Relaxed structures from a DFT study of Ag on Si's site in GeSi (F-43m)

They can include metastable forms and reference structures, such as a clean host or a free molecule. Learned potentials proposed many of the starting structures, and made any amorphous part.

A periodic cell (AgGe64Si63, atomic moments summing to 0.5 μB), relaxed in r2SCAN:
128
Lattice="-11.0936 0 11.0936 0 11.0936 11.0936 -11.0936 11.0936 0" pbc="T T T"
Ge -2.783 5.552 2.772
Ge -11.077 8.344 2.771
Ge -5.54 8.308 2.775
Ge -8.263 11.093 2.85
Si -12.443 12.451 4.13
Si -4.157 4.151 4.154
Si -6.933 6.927 4.161
Si -9.659 9.696 4.171
Ge -5.545 0.001 5.545
Ge -5.546 5.539 5.545
Ge -11.093 5.553 5.543
Ge -13.865 8.323 5.545
Ge -2.774 8.316 5.547
Ge -11.067 11.08 5.543
Ge -13.851 13.867 5.535
Ge -8.316 8.303 5.56
Ge -5.522 11.092 5.573
Ge -8.3 13.85 5.553
Ge -11.092 16.641 5.556
Si -6.938 4.153 6.934
Si -9.705 6.932 6.934
Si -4.159 6.922 6.935
Si -12.476 9.71 6.93
Si -6.93 9.703 6.933
Si -15.251 12.466 6.936
Si -9.7 12.478 6.936
Si -12.473 15.243 6.936
Ge -5.56 2.775 8.334
Ge -13.867 5.548 8.32
Ge -8.321 5.556 8.305
Ge -16.643 8.323 8.322
Ge -11.091 8.321 8.315
Ge -5.545 8.316 8.321
Ge -13.864 11.091 8.326
Ge -8.316 11.088 8.324
Ge -2.799 11.092 8.294
Ge -11.086 13.86 8.325
Ge -13.865 16.633 8.323
Ge -8.319 16.645 8.325
Ge -11.095 19.403 8.315
Si -9.731 4.179 9.681
Si -12.488 6.948 9.701
Si -6.932 6.922 9.706
Si -15.263 9.712 9.713
Si -9.706 9.703 9.709
Si -4.156 9.704 9.706
Si -18.062 12.452 9.739
Si -12.479 12.482 9.71
Si -6.93 12.48 9.706
Si -15.253 15.243 9.715
Si -9.705 15.254 9.709
Si -12.478 18.02 9.71
Ge -8.313 2.873 11.046
Ge -16.642 5.552 11.094
Ge -11.101 5.565 11.085
Ge -19.418 8.345 11.109
Ge -13.874 8.323 11.096
Ge -8.316 8.314 11.091
Ge -16.651 11.084 11.122
Ge -11.093 11.091 11.095
Ge -5.548 11.088 11.092
Ge -13.865 13.86 11.102
Ge -8.318 13.865 11.095
Ge -16.636 16.638 11.095
Ge -11.089 16.638 11.099
Ge -13.864 19.41 11.094
Si -12.489 4.168 12.459
Si -15.252 6.932 12.482
Si -9.707 6.935 12.48
Si -18.03 9.706 12.528
Si -12.48 9.704 12.481
Si -6.933 9.703 12.48
Ag -20.794 12.428 12.483
Si -15.254 12.478 12.488
Si -9.706 12.479 12.482
Si -4.161 12.481 12.473
Si -18.028 15.247 12.503
Si -12.48 15.254 12.482
Si -6.931 15.254 12.48
Si -15.253 18.025 12.481
Si -9.706 18.033 12.482
Si -12.466 20.808 12.455
Ge -2.767 11.088 13.846
Ge -11.121 2.871 13.895
Ge -8.315 5.562 13.874
Ge -11.097 8.315 13.871
Ge -13.865 11.088 13.871
Ge -8.319 11.09 13.868
Ge -16.642 13.848 13.885
Ge -11.093 13.865 13.869
Ge -5.546 13.861 13.863
Ge -13.865 16.644 13.868
Ge -8.322 16.636 13.865
Ge -16.633 19.415 13.866
Si -12.473 18.041 15.245
Si -12.481 6.922 15.255
Si -15.256 9.703 15.257
Si -9.708 9.703 15.254
Si -17.992 12.444 15.293
Si -12.482 12.48 15.256
Si -6.933 12.481 15.252
Si -20.774 15.256 15.268
Si -15.255 15.255 15.253
Si -9.707 15.254 15.255
Si -18.02 18.038 15.259
Si -15.248 20.805 15.25
Ge -11.096 11.088 16.639
Ge -13.873 13.865 16.643
Ge -8.323 13.862 16.639
Ge -16.639 16.643 16.642
Ge -19.414 19.414 16.646
Si -12.482 9.703 18.029
Si -15.254 12.471 18.027
Si -9.714 12.481 18.024
Si -18.025 15.257 18.032
Si -12.484 15.259 18.018
Si -20.799 18.024 18.027
Si -15.253 18.031 18.028
Si -18.028 20.804 18.029
Ge -8.339 11.085 19.413
Ge -16.635 13.864 19.411
Ge -11.11 13.861 19.403
Si -12.521 12.465 20.756
Si -15.258 15.257 20.8
Si -18.035 18.041 20.81
Si -20.826 20.797 20.8
Ge -11.162 11.103 22.098
Ge -13.87 13.859 22.173

A periodic cell (AgGe64Si63, charge -1), relaxed in r2SCAN:
128
Lattice="-11.0936 0 11.0936 0 11.0936 11.0936 -11.0936 11.0936 0" pbc="T T T"
Ge -5.535 2.775 2.772
Ge -8.318 5.546 2.775
Ge -11.088 8.317 2.776
Ge -8.312 11.009 2.788
Ge -13.822 11.12 2.768
Si -4.152 4.166 4.163
Si -6.933 6.937 4.163
Si -9.7 9.69 4.176
Si -12.464 12.541 4.161
Ge -5.536 0.002 5.538
Ge -8.32 2.773 5.548
Ge -5.548 5.544 5.548
Ge -13.86 8.328 5.544
Ge -2.781 8.329 5.546
Ge -11.094 11.111 5.527
Ge -5.559 11.104 5.543
Ge -8.324 8.307 5.564
Ge -13.872 13.864 5.558
Si -6.936 4.162 6.94
Si -9.713 6.931 6.934
Si -4.163 6.936 6.937
Si -12.473 9.722 6.926
Si -6.934 9.708 6.931
Si -15.253 12.486 6.933
Si -9.706 12.483 6.926
Si -12.483 15.261 6.936
Ge -11.089 2.779 8.326
Ge -13.863 5.554 8.323
Ge -8.323 5.562 8.314
Ge -16.641 8.323 8.322
Ge -11.095 8.327 8.316
Ge -5.545 8.326 8.324
Ge -19.407 11.091 8.318
Ge -13.868 11.097 8.32
Ge -8.32 11.098 8.316
Ge -16.637 13.857 8.311
Ge -11.093 13.868 8.317
Ge -13.875 16.637 8.328
Si -9.703 4.182 9.697
Si -12.475 6.94 9.714
Si -6.935 6.938 9.709
Si -15.261 9.717 9.712
Si -9.705 9.712 9.704
Si -4.149 9.711 9.71
Si -18.033 12.499 9.702
Si -12.482 12.485 9.708
Si -6.926 12.479 9.704
Si -15.27 15.252 9.712
Si -9.705 15.253 9.706
Si -12.481 18.031 9.706
Ge -8.319 2.799 11.033
Ge -13.824 2.776 11.115
Ge -16.626 5.537 11.091
Ge -11.098 5.544 11.104
Ge -5.558 5.549 11.103
Ge -13.872 8.326 11.095
Ge -8.32 8.328 11.095
Ge -16.661 11.097 11.096
Ge -11.095 11.096 11.094
Ge -5.535 11.1 11.095
Ge -13.875 13.867 11.096
Ge -8.315 13.866 11.091
Ge -11.095 16.639 11.092
Ge -13.862 19.416 11.102
Ge -8.311 19.399 11.086
Si -12.468 4.175 12.531
Si -15.252 6.932 12.482
Si -9.708 6.94 12.481
Si -18.026 9.688 12.49
Si -12.486 9.713 12.483
Si -6.927 9.714 12.478
Ag -20.831 12.477 12.495
Si -15.269 12.481 12.48
Si -9.707 12.484 12.48
Si -4.14 12.484 12.479
Si -18.063 15.244 12.468
Si -12.483 15.254 12.481
Si -6.928 15.253 12.481
Si -15.252 18.026 12.483
Si -9.705 18.024 12.479
Si -12.446 20.811 12.469
Ge -11.079 2.836 13.913
Ge -8.333 5.546 13.876
Ge -13.871 5.562 13.862
Ge -16.632 8.305 13.857
Ge -11.097 8.326 13.869
Ge -5.535 8.332 13.867
Ge -13.878 11.097 13.869
Ge -8.319 11.097 13.866
Ge -16.67 13.863 13.86
Ge -11.098 13.866 13.871
Ge -13.874 16.636 13.872
Si -18.067 12.467 15.228
Si -15.272 15.247 15.248
Si -18.026 18.034 15.245
Si -15.226 20.819 15.239
Si -12.486 6.941 15.26
Si -15.27 9.709 15.252
Si -9.708 9.712 15.254
Si -12.486 12.478 15.259
Si -6.928 12.485 15.251
Si -20.839 15.295 15.286
Si -9.707 15.255 15.256
Si -12.481 18.025 15.25
Ge -8.318 8.324 16.639
Ge -11.094 11.095 16.646
Ge -19.428 13.876 16.623
Ge -13.875 13.871 16.64
Ge -16.643 16.647 16.639
Ge -11.1 16.639 16.643
Ge -11.094 5.574 16.663
Si -12.482 9.707 18.033
Si -15.251 12.48 18.027
Si -9.706 12.481 18.033
Si -18.025 15.244 18.018
Si -12.483 15.251 18.031
Si -20.794 18.024 18.026
Si -15.251 18.033 18.025
Si -18.02 20.806 18.02
Ge -13.854 11.104 19.423
Ge -16.63 13.87 19.415
Ge -19.407 16.634 19.408
Ge -22.183 19.386 19.386
Si -12.438 12.468 20.825
Si -15.227 15.241 20.809
Si -18.018 18.013 20.799
Si -20.792 20.748 20.754
Ge -22.14 22.096 22.114

A periodic cell (AgGe64Si63, charge +1), relaxed in r2SCAN:
128
Lattice="-11.0936 0 11.0936 0 11.0936 11.0936 -11.0936 11.0936 0" pbc="T T T"
Ge -0.066 2.833 2.843
Ge -2.78 5.552 2.78
Ge -5.535 8.307 2.78
Ge -8.255 11.027 2.849
Si -4.163 4.154 4.154
Si -6.937 6.93 4.157
Si -9.717 9.697 4.169
Si -12.489 12.466 4.17
Ge -5.546 5.545 5.547
Ge -13.868 8.32 5.548
Ge -2.774 8.317 5.544
Ge -2.783 2.778 5.556
Ge -0.008 5.552 5.553
Ge -8.312 8.307 5.559
Ge -11.09 11.092 5.557
Ge -5.537 11.081 5.557
Ge -8.319 13.863 5.557
Si -6.939 4.154 6.93
Si -9.719 6.929 6.932
Si -4.16 6.932 6.933
Si -12.482 9.703 6.936
Si -6.938 9.709 6.936
Si -15.253 12.466 6.933
Si -9.706 12.479 6.94
Si -12.475 15.246 6.936
Ge -5.536 2.778 8.307
Ge -2.775 5.543 8.319
Ge -8.312 5.554 8.311
Ge -16.64 8.321 8.319
Ge -11.093 8.318 8.323
Ge -5.548 8.317 8.318
Ge -0.008 8.306 8.305
Ge -13.866 11.089 8.324
Ge -8.32 11.094 8.325
Ge -2.787 11.078 8.306
Ge -11.092 13.864 8.328
Ge -5.545 13.866 8.321
Ge -8.317 16.64 8.323
Si -9.716 4.164 9.697
Si -12.483 6.931 9.705
Si -6.938 6.934 9.709
Si -15.254 9.703 9.709
Si -9.707 9.706 9.707
Si -4.165 9.708 9.708
Si -18.019 12.473 9.698
Si -12.479 12.476 9.709
Si -6.932 12.482 9.706
Si -15.252 15.246 9.711
Si -9.704 15.254 9.708
Si -12.478 18.024 9.708
Ge -8.254 2.839 11.027
Ge -0.077 11.02 11.021
Ge -11.092 5.548 11.094
Ge -5.539 5.554 11.084
Ge -13.864 8.318 11.095
Ge -8.323 8.322 11.094
Ge -2.788 8.306 11.083
Ge -16.637 11.094 11.097
Ge -11.092 11.091 11.096
Ge -5.552 11.093 11.093
Ge -13.862 13.863 11.096
Ge -8.32 13.865 11.094
Ge -2.779 13.86 11.092
Ge -11.094 16.635 11.094
Ge -5.548 16.638 11.09
Ge -8.322 19.409 11.096
Si -12.487 4.16 12.47
Si -15.254 6.929 12.47
Si -9.707 6.933 12.48
Si -18.023 9.701 12.477
Si -12.482 9.707 12.48
Si -6.934 9.706 12.48
Ag -20.796 12.469 12.469
Si -15.252 12.479 12.481
Si -9.707 12.48 12.48
Si -4.165 12.478 12.478
Si -18.018 15.258 12.488
Si -12.48 15.252 12.483
Si -6.934 15.253 12.478
Si -15.254 18.023 12.492
Si -9.708 18.023 12.479
Si -12.491 20.789 12.487
Ge -8.321 5.548 13.866
Ge -11.093 8.322 13.863
Ge -5.55 8.319 13.867
Ge -13.864 11.095 13.867
Ge -8.322 11.091 13.865
Ge -2.781 11.093 13.863
Ge -16.636 13.863 13.867
Ge -11.093 13.865 13.867
Ge -5.552 13.863 13.864
Ge -13.865 16.639 13.87
Ge -8.322 16.636 13.865
Ge -11.093 19.406 13.865
Si -12.476 6.933 15.248
Si -15.253 9.709 15.249
Si -9.707 9.706 15.252
Si -18.019 12.488 15.265
Si -12.482 12.482 15.254
Si -6.936 12.477 15.251
Si -20.79 15.256 15.263
Si -15.253 15.253 15.255
Si -9.709 15.253 15.253
Si -18.025 18.024 15.257
Si -12.483 18.027 15.257
Si -15.256 20.797 15.255
Ge -8.32 8.32 16.638
Ge -11.094 11.094 16.634
Ge -5.551 11.091 16.637
Ge -13.867 13.867 16.64
Ge -8.323 13.863 16.634
Ge -16.639 16.637 16.641
Ge -11.097 16.637 16.638
Si -12.477 9.707 18.022
Si -15.254 12.49 18.025
Si -9.709 12.478 18.021
Si -18.024 15.255 18.031
Si -12.482 15.252 18.026
Si -20.79 18.023 18.025
Si -15.254 18.026 18.028
Si -18.028 20.798 18.027
Ge -8.325 11.094 19.408
Ge -11.094 13.861 19.407
Ge -13.867 16.636 19.413
Si -12.493 12.484 20.787
Si -15.254 15.253 20.799
Si -18.025 18.029 20.799
Si -20.796 20.79 20.792

A periodic cell (AgGe64Si63, charge -2, atomic moments summing to 0.6 μB), relaxed in r2SCAN:
128
Lattice="-11.0936 0 11.0936 0 11.0936 11.0936 -11.0936 11.0936 0" pbc="T T T"
Ge -5.539 2.769 2.772
Ge -11.088 8.341 2.769
Ge -5.535 8.302 2.768
Ge -13.83 11.109 2.771
Si -9.676 9.716 4.149
Si -4.156 4.16 4.165
Si -6.935 6.932 4.163
Si -12.474 12.542 4.154
Ge -5.554 5.538 5.549
Ge -13.864 8.324 5.544
Ge -2.774 8.324 5.548
Ge -11.092 11.11 5.511
Ge -8.324 2.768 5.555
Ge -11.098 5.548 5.55
Ge -8.331 8.315 5.552
Ge -16.633 11.092 5.551
Ge -5.546 11.098 5.553
Ge -13.875 13.854 5.555
Si -6.937 4.155 6.947
Si -9.704 6.93 6.935
Si -4.163 6.928 6.934
Si -12.47 9.722 6.917
Si -6.935 9.702 6.933
Si -15.254 12.492 6.934
Si -9.704 12.479 6.918
Si -12.486 15.253 6.931
Ge -11.094 2.771 8.345
Ge -13.866 5.546 8.323
Ge -8.335 5.546 8.326
Ge -16.645 8.323 8.325
Ge -11.099 8.323 8.313
Ge -5.55 8.318 8.323
Ge -19.418 11.093 8.345
Ge -13.872 11.093 8.312
Ge -8.322 11.097 8.317
Ge -2.778 11.1 8.32
Ge -16.635 13.85 8.315
Ge -11.092 13.863 8.313
Ge -13.87 16.634 8.327
Ge -11.085 19.397 8.31
Si -9.688 4.152 9.727
Si -12.475 6.932 9.713
Si -6.936 6.928 9.709
Si -15.26 9.716 9.713
Si -9.707 9.705 9.703
Si -4.158 9.703 9.709
Si -18.026 12.508 9.708
Si -12.486 12.481 9.703
Si -6.929 12.48 9.703
Si -15.265 15.247 9.709
Si -9.708 15.254 9.703
Si -12.481 18.025 9.708
Ge -13.834 2.777 11.106
Ge -8.297 2.777 11.074
Ge -16.634 5.547 11.093
Ge -11.103 5.53 11.105
Ge -19.413 8.333 11.095
Ge -13.875 8.319 11.093
Ge -8.323 8.319 11.096
Ge -16.665 11.092 11.098
Ge -11.098 11.092 11.091
Ge -5.542 11.097 11.095
Ge -13.876 13.861 11.099
Ge -8.32 13.867 11.092
Ge -16.645 16.64 11.105
Ge -11.091 16.641 11.098
Ge -13.87 19.409 11.104
Si -12.468 20.809 12.45
Si -12.483 4.169 12.537
Si -15.254 6.93 12.49
Si -9.707 6.924 12.481
Si -18.015 9.687 12.512
Si -12.486 9.704 12.482
Si -6.929 9.705 12.48
Ag -20.816 12.468 12.497
Si -15.273 12.477 12.483
Si -9.708 12.477 12.48
Si -4.142 12.479 12.477
Si -18.043 15.246 12.461
Si -12.485 15.253 12.481
Si -6.929 15.251 12.481
Si -15.255 18.024 12.474
Si -9.704 18.034 12.481
Ge -11.102 2.809 13.879
Ge -13.878 5.559 13.861
Ge -11.094 8.318 13.867
Ge -19.371 11.056 13.868
Ge -13.874 11.096 13.867
Ge -8.319 11.092 13.87
Ge -16.665 13.865 13.869
Ge -11.097 13.866 13.869
Ge -19.424 16.623 13.877
Ge -13.871 16.645 13.871
Ge -8.322 16.638 13.867
Ge -16.633 19.415 13.872
Si -18.035 12.448 15.249
Si -15.26 15.247 15.248
Si -18.031 18.023 15.25
Si -12.472 18.034 15.246
Si -15.237 20.815 15.243
Si -12.484 6.932 15.258
Si -15.26 9.704 15.255
Si -9.709 9.705 15.259
Si -12.486 12.479 15.258
Si -6.929 12.48 15.258
Si -20.854 15.263 15.258
Si -9.708 15.251 15.258
Ge -11.095 11.096 16.648
Ge -19.425 13.871 16.611
Ge -13.873 13.87 16.646
Ge -16.64 16.64 16.642
Ge -19.413 19.412 16.647
Ge -22.182 16.65 16.652
Si -12.48 9.703 18.034
Si -15.254 12.472 18.028
Si -9.709 12.478 18.045
Si -18.037 15.244 18.017
Si -12.475 15.246 18.035
Si -20.811 18.024 18.026
Si -15.253 18.031 18.029
Si -18.033 20.809 18.034
Ge -16.636 13.871 19.409
Ge -19.413 16.643 19.408
Si -12.473 12.447 20.81
Si -15.242 15.242 20.81
Si -18.032 18.026 20.807
Si -20.83 20.782 20.791
Ge -11.092 11.056 22.148

A periodic cell (AgGe64Si63, atomic moments summing to 0.6 μB), relaxed in r2SCAN:
128
Lattice="-11.0936 0 11.0936 0 11.0936 11.0936 -11.0936 11.0936 0" pbc="T T T"
Ge -8.319 8.323 0.002
Ge -2.765 0.01 2.773
Ge -0.05 2.818 2.83
Ge -8.321 5.548 2.773
Ge -2.78 5.553 2.776
Ge -11.088 8.327 2.771
Ge -5.533 8.306 2.772
Ge -8.247 11.048 2.817
Si -4.163 4.16 4.16
Si -6.935 6.936 4.16
Si -9.704 9.717 4.156
Si -12.494 12.499 4.176
Ge -11.096 5.549 5.546
Ge -5.549 5.546 5.55
Ge -13.865 8.323 5.546
Ge -2.774 8.321 5.547
Ge -11.093 11.103 5.541
Ge -8.324 13.866 5.544
Ge -2.787 2.776 5.561
Ge 0 5.554 5.555
Ge -8.319 8.316 5.553
Ge -5.538 11.09 5.558
Si -6.938 4.156 6.936
Si -9.713 6.93 6.934
Si -4.161 6.934 6.936
Si -12.475 9.709 6.931
Si -6.936 9.708 6.934
Si -15.253 12.473 6.934
Si -9.706 12.48 6.934
Si -12.48 15.254 6.937
Ge -5.533 2.772 8.307
Ge -13.866 5.545 8.321
Ge -8.319 5.546 8.321
Ge -16.639 8.321 8.32
Ge -11.093 8.318 8.321
Ge -5.55 8.317 8.322
Ge -13.863 11.091 8.32
Ge -8.32 11.094 8.322
Ge -2.783 11.089 8.312
Ge -11.092 13.867 8.323
Ge -13.866 16.641 8.326
Ge -8.318 16.641 8.321
Si -9.711 4.149 9.713
Si -12.476 6.927 9.71
Si -6.939 6.931 9.712
Si -15.25 9.705 9.708
Si -9.706 9.706 9.706
Si -4.161 9.707 9.708
Si -18.01 12.476 9.69
Si -12.478 12.479 9.709
Si -6.931 12.48 9.706
Si -15.256 15.25 9.712
Si -9.705 15.255 9.708
Si -12.477 18.032 9.712
Ge -8.258 2.794 11.035
Ge -0.042 11.043 11.021
Ge -13.861 2.774 11.098
Ge -16.638 5.548 11.093
Ge -11.095 5.535 11.103
Ge -5.547 5.548 11.093
Ge -13.864 8.316 11.094
Ge -8.324 8.321 11.096
Ge -2.78 8.318 11.095
Ge -16.637 11.091 11.094
Ge -11.092 11.091 11.096
Ge -5.545 11.095 11.094
Ge -13.865 13.866 11.096
Ge -8.318 13.866 11.094
Ge -11.092 16.641 11.096
Si -12.489 4.163 12.5
Si -15.25 6.93 12.479
Si -9.708 6.929 12.48
Si -18.014 9.697 12.486
Si -12.482 9.706 12.482
Si -6.932 9.707 12.478
Ag -20.813 12.472 12.491
Si -15.254 12.479 12.481
Si -9.706 12.481 12.481
Si -4.158 12.483 12.479
Si -18.03 15.244 12.485
Si -12.479 15.255 12.482
Si -6.934 15.256 12.48
Si -15.253 18.024 12.487
Si -9.705 18.031 12.48
Si -12.474 20.808 12.479
Ge -8.328 5.537 13.867
Ge -11.093 8.319 13.866
Ge -5.547 8.321 13.867
Ge -13.867 11.093 13.869
Ge -8.321 11.091 13.866
Ge -16.637 13.864 13.87
Ge -11.094 13.866 13.869
Ge -5.55 13.867 13.866
Ge -13.864 16.642 13.87
Si -15.248 20.803 15.249
Si -12.48 6.934 15.255
Si -15.257 9.707 15.252
Si -9.709 9.706 15.255
Si -18.018 12.481 15.264
Si -12.482 12.48 15.256
Si -6.935 12.48 15.252
Si -20.815 15.259 15.266
Si -15.251 15.255 15.254
Si -9.708 15.256 15.253
Si -18.028 18.02 15.251
Si -12.477 18.033 15.251
Ge -8.319 8.317 16.637
Ge -11.094 11.094 16.642
Ge -5.546 11.092 16.636
Ge -13.867 13.868 16.642
Ge -8.323 13.866 16.637
Ge -16.64 16.639 16.641
Si -12.479 9.707 18.03
Si -15.252 12.485 18.027
Si -9.707 12.48 18.029
Si -18.028 15.251 18.027
Si -12.479 15.254 18.026
Si -20.796 18.024 18.025
Si -15.252 18.027 18.027
Si -18.026 20.798 18.023
Ge -11.091 8.306 19.399
Ge -8.32 11.089 19.41
Ge -16.638 13.868 19.414
Ge -11.096 13.864 19.413
Si -12.489 12.479 20.793
Si -15.251 15.253 20.803
Si -18.027 18.029 20.802
Si -20.804 20.788 20.788

A periodic cell (AgGe27Si26, net moment 1 μB), relaxed in HSE06:
54
Lattice="-8.3202 0 8.3202 0 8.3202 8.3202 -8.3202 8.3202 0" pbc="T T T"
Ge -5.538 5.553 0.015
Ge -2.775 5.533 2.776
Ge -8.298 5.552 2.778
Ge -5.495 8.312 2.836
Si -9.671 9.648 4.143
Si -4.159 4.142 4.155
Si -6.881 6.921 4.16
Ge -5.537 5.533 5.543
Ge -2.767 8.306 5.546
Ge -11.085 11.086 5.548
Ge -8.283 8.288 5.552
Ge -5.518 11.06 5.554
Ge -8.317 13.854 5.554
Si -6.958 4.166 6.904
Si -9.708 6.933 6.93
Si -4.149 6.917 6.93
Si -6.92 9.698 6.94
Si -9.69 12.46 6.945
Si -12.495 9.649 6.959
Ge -5.503 2.892 8.253
Ge -8.319 5.547 8.314
Ge -5.537 8.297 8.32
Ge -8.303 11.073 8.333
Ge -2.77 11.067 8.305
Ge -11.077 13.856 8.319
Ge -11.089 8.291 8.352
Si -9.72 4.162 9.677
Si -6.928 6.922 9.708
Ag -15.246 9.674 9.706
Si -9.698 9.698 9.715
Si -4.155 9.698 9.702
Si -12.459 12.471 9.741
Si -6.925 12.481 9.709
Si -9.685 15.245 9.691
Si -12.483 6.927 9.754
Ge -8.368 2.891 11.143
Ge -8.316 8.298 11.098
Ge -11.085 11.059 11.116
Ge -5.546 11.074 11.087
Ge -13.855 13.867 11.101
Ge -11.087 16.617 11.074
Si -9.705 6.916 12.484
Si -12.46 9.658 12.498
Si -6.932 9.698 12.477
Si -15.212 12.476 12.505
Si -9.696 12.48 12.471
Si -12.464 15.249 12.488
Ge -8.33 11.068 13.859
Ge -11.086 13.848 13.87
Ge -13.88 16.615 13.864
Si -9.723 9.677 15.228
Si -12.481 12.479 15.263
Si -15.265 15.239 15.26
Ge -8.378 8.31 16.561

A periodic cell (AgGe27Si26, charge -2, net moment 1 μB), relaxed in HSE06 with forces of up to 0.11 eV/Å left:
54
Lattice="-8.3202 0 8.3202 0 8.3202 8.3202 -8.3202 8.3202 0" pbc="T T T"
Ge -8.324 5.553 2.778
Ge -11.068 8.306 2.766
Ge -5.561 8.317 2.769
Si -6.891 6.935 4.148
Si -9.688 9.726 4.146
Si -4.165 4.169 4.162
Ge -5.571 5.547 5.537
Ge -8.313 8.305 5.528
Ge -8.322 2.748 5.576
Ge -11.104 11.079 5.552
Ge -8.309 13.868 5.562
Si -6.918 4.165 6.932
Si -9.71 6.936 6.934
Si -4.148 6.926 6.916
Si -6.934 9.701 6.927
Si -9.713 12.484 6.935
Si -12.51 9.721 6.962
Ge -11.062 2.749 8.321
Ge -5.554 2.837 8.326
Ge -13.864 5.55 8.318
Ge -8.326 5.532 8.32
Ge -11.117 8.304 8.331
Ge -5.54 8.305 8.315
Ge -8.322 11.085 8.321
Ge -11.089 13.864 8.338
Ge -8.316 16.622 8.316
Si -9.715 4.17 9.73
Si -6.934 6.927 9.71
Ag -15.285 9.719 9.72
Si -9.717 9.702 9.708
Si -4.15 9.7 9.708
Si -12.479 12.486 9.695
Si -6.934 12.483 9.709
Si -9.697 15.248 9.663
Si -12.5 6.937 9.752
Ge -8.332 2.857 11.117
Ge -11.113 5.551 11.075
Ge -8.329 8.306 11.102
Ge -11.121 11.071 11.1
Ge -5.546 11.084 11.095
Ge -13.862 13.857 11.103
Si -9.726 6.926 12.495
Si -12.503 9.644 12.462
Si -6.933 9.7 12.49
Si -15.27 12.495 12.495
Si -9.7 12.455 12.479
Si -12.472 15.257 12.486
Ge -13.865 11.073 13.843
Ge -11.097 8.352 13.865
Ge -11.09 13.843 13.869
Ge -13.875 16.623 13.888
Si -9.687 9.641 15.273
Si -12.48 12.455 15.262
Si -15.296 15.248 15.263

A periodic cell (AgGe27Si26, charge -1, net moment 2 μB), relaxed in HSE06:
54
Lattice="-8.3202 0 8.3202 0 8.3202 8.3202 -8.3202 8.3202 0" pbc="T T T"
Ge -5.545 2.778 2.772
Ge -0.056 2.82 2.822
Ge -8.308 5.575 2.773
Si -4.158 4.174 4.159
Si -6.889 6.955 4.153
Si -9.711 9.693 4.171
Ge -2.77 2.779 5.545
Ge -5.558 5.554 5.538
Ge -8.308 8.304 5.547
Ge -5.535 11.079 5.544
Si -6.922 4.158 6.92
Si -9.698 6.924 6.94
Si -4.154 6.93 6.927
Si -12.466 9.695 6.923
Si -6.932 9.709 6.935
Si -9.7 12.49 6.935
Ge -5.498 2.821 8.258
Ge -8.314 5.521 8.323
Ge -13.866 5.577 8.326
Ge -11.093 8.305 8.329
Ge -5.543 8.312 8.32
Ge -8.315 11.096 8.324
Ge -11.083 13.874 8.329
Si -9.715 4.157 9.714
Si -6.931 6.924 9.707
Si -12.488 6.957 9.747
Ag -15.253 9.708 9.702
Si -9.704 9.708 9.706
Si -4.158 9.709 9.708
Si -12.47 12.47 9.702
Si -6.93 12.499 9.706
Si -9.693 15.275 9.681
Ge -11.1 5.555 11.079
Ge -13.828 8.345 11.137
Ge -8.319 8.312 11.094
Ge -11.094 11.079 11.103
Ge -13.866 13.843 11.091
Ge -11.092 16.628 11.088
Si -9.71 6.931 12.484
Si -12.465 9.677 12.494
Si -6.929 9.709 12.477
Si -15.256 12.471 12.488
Si -9.694 12.486 12.469
Si -12.48 15.241 12.477
Ge -11.093 8.324 13.865
Ge -8.322 11.085 13.867
Ge -16.627 13.873 13.872
Ge -11.088 13.855 13.869
Ge -13.868 16.63 13.863
Si -9.724 9.69 15.23
Si -12.488 12.487 15.263
Si -15.278 15.276 15.259
Ge -8.371 8.345 16.581
Ge -11.088 11.084 16.633

A periodic cell (AgGe27Si26, charge +1, net moment 2 μB), relaxed in HSE06:
54
Lattice="-8.3202 0 8.3202 0 8.3202 8.3202 -8.3202 8.3202 0" pbc="T T T"
Ge -2.781 5.557 2.784
Ge -5.471 8.246 2.855
Si -4.171 4.159 4.146
Si -9.69 9.667 4.148
Si -6.953 6.92 4.163
Ge -2.771 2.798 5.545
Ge -5.535 5.559 5.534
Ge -0.011 5.557 5.555
Ge -8.306 8.316 5.56
Ge -5.536 11.078 5.555
Si -6.966 4.188 6.902
Si -9.712 6.938 6.924
Si -4.155 6.943 6.925
Si -12.49 9.667 6.946
Si -6.925 9.709 6.941
Si -9.693 12.477 6.946
Ge -5.476 2.917 8.244
Ge -0.071 8.247 8.235
Ge -8.32 5.568 8.316
Ge -2.764 5.557 8.305
Ge -11.079 8.315 8.331
Ge -5.541 8.313 8.319
Ge -8.316 11.08 8.326
Ge -2.773 11.079 8.313
Ge -5.545 13.849 8.323
Si -9.728 4.184 9.672
Si -12.476 6.923 9.688
Si -6.93 6.941 9.706
Ag -15.254 9.707 9.703
Si -9.702 9.707 9.715
Si -4.16 9.709 9.699
Si -12.454 12.503 9.744
Si -6.931 12.472 9.705
Si -9.707 15.24 9.724
Ge -5.54 5.571 11.098
Ge -8.319 8.313 11.094
Ge -2.78 8.316 11.082
Ge -11.086 11.079 11.102
Ge -5.547 11.081 11.086
Ge -8.316 13.849 11.09
Ge -8.383 2.917 11.169
Si -9.71 6.943 12.483
Si -12.469 9.703 12.49
Si -6.936 9.709 12.473
Si -15.212 12.506 12.511
Si -9.705 12.479 12.482
Si -12.468 15.26 12.49
Ge -11.092 8.329 13.865
Ge -5.555 8.317 13.854
Ge -8.323 11.079 13.859
Ge -11.091 13.858 13.867
Si -9.714 9.703 15.24
Si -15.23 15.235 15.247
Si -12.474 12.478 15.253
